DFT results

Compound, Space group, System, Theory, Remark, Result, experiment
Hg5Se4Te, I-4m2, -, r²SCAN, -, unit-cell edge length a 4.450 Å; c lattice constant 31.13 Å; mass per unit volume 7.792 g/cc; mean nearest-neighbour (NN) spacing 2.703 Å, -
Ga2CO, "P3m1, trigonal", -, r²SCAN, -, unit-cell edge length a 3.301 Å; c lattice constant 5.223 Å; mass per unit volume 5.643 g/cc; mean nearest-neighbour (NN) spacing 1.966 Å, -
NdAu2Si2, I4/mmm, -, GGA-PBEsol, not the ground state, net magnetic moment μ 0.7 Bohr magnetons per atom, -
calcium fluoride, "Fm-3m, cubic", -1% biaxial strain parallel to (001), WC, without LO-TO splitting, highest-frequency Γ mode without LO–TO splitting 329 cm^-1, "unstrained CaF2 (fluorite, Fm-3m): highest zone-centre phonon = 320 cm⁻¹ (Raman spectroscopy)"
Ga8SnGeO16, "P-1, triclinic", -, GGA-PBEsol, -, electron effective mass m* 0.26 m_e, -
WVS2Se2, "P-3m1, trigonal", -, PBE+D3(BJ), -, net magnetic moment μ 0.1 Bohr magnetons per atom, -
MgAg3, Cmmm, -, GGA-PBE, -, softest optical mode frequency at q = 0 (negative if unstable) 44.47 cm^-1, -
In4Ga2P3As3, Cm, +1% uniaxial strain along [001], r²SCAN, -, energy difference ΔE with respect to the unstrained lattice 0.512 meV atom⁻¹; uniaxial normal stress (compression negative) 0.685 GPa, -
Cs2HgGeBr6, "P4/mmm, tetragonal", -1% biaxial strain parallel to (001), DFT-LDA, -, mean density of states in a window of roughly ±0.4 eV centred on EF 0.073 states/eV per atom, -
SnSiO4, "I41md, tetragonal", -, DFT-LDA, doubtful: it includes the strain energy of another functional's geometry, enthalpy of formation -2.4 eV/atom, -
HgZnSSe, "R3m, rhombohedral", -3.6% [0001] uniaxial strain, Stillinger-Weber (force field), -, average volume per atom 23 A^3/atom, -
Si4Ge3C, "P-43m, cubic", -0.5% [111] uniaxial strain, GGA-PBE, -, unit-cell edge length a 5.293 Å; mass per unit volume 3.832 g/cc; mean nearest-neighbour (NN) spacing 2.164 Å; shortest C–neighbor distance in the first coordination shell 2.027 Å; maximum distance from C to its first-shell neighbors 2.033 Å; strain averaged over the two transverse directions 0.089 %, -
GeSi2O6, "C222, orthorhombic", 6 GPa, DFT-LDA, doubtful, harmonic mean of the directional hole effective masses 2.285 m_e, -
Li2La2Si3O10, "I4/mmm, tetragonal", -, mBJ, -, electron effective mass m* 2.60 m_e, -
Fe3TlTe3, "P63/m, hexagonal", -, TPSS, -, net magnetic moment μ 0.9 Bohr magnetons per atom, -
RbScO2, R-3m, -, DFT-LDA, -, softest optical mode frequency at q = 0 (negative if unstable) 97.24 cm^-1, -
KLaHf2O6, "P4/mmm, tetragonal", 1.5 GPa, GGA-PBEsol, -, softest optical mode frequency at q = 0 (negative if unstable) -53.57 cm^-1, -
MoSeTe, "P-3m1, trigonal", +2% biaxial strain parallel to (0001), PET-OMAD-S+D3(BJ) (machine-learned potential), without LO-TO splitting, highest-frequency Γ mode without LO–TO splitting 320 cm^-1, -
EuSmB12, "Fm-3m, cubic", -, PBE+U, -, enthalpy of formation -0.5 eV/atom, -
wurtzite indium phosphide, -, -, r²SCAN, -, average volume per atom 26 A^3/atom, InP (F-43m): volume = 25.03 Å³/atom (diffraction)
silver, -, -, r²SCAN, -, average volume per atom 17 A^3/atom, volume = 16.87 Å³/atom (diffraction)
gamma-copper(I) bromide, "F-43m, cubic", +1% [111] uniaxial strain, PET-OMAD-S (machine-learned potential), -, energy difference ΔE with respect to the unstrained lattice 0.302 meV atom⁻¹; uniaxial normal stress (compression negative) 0.442 GPa, -
delta3-molybdenum mononitride, -, +0.75% biaxial strain parallel to (0001), rev-vdW-DF2, -, computed E_gap 0.0 eV, "unstrained MoN (hexagonal, ordered, P63mc): band gap = 0 eV (a metal, no gap)"
LiMnO2, P2/c, -, GGA-PBE, -, average volume per atom 9 A^3/atom, LiMnO2 (Pmmn): volume = 9.24 Å³/atom (diffraction)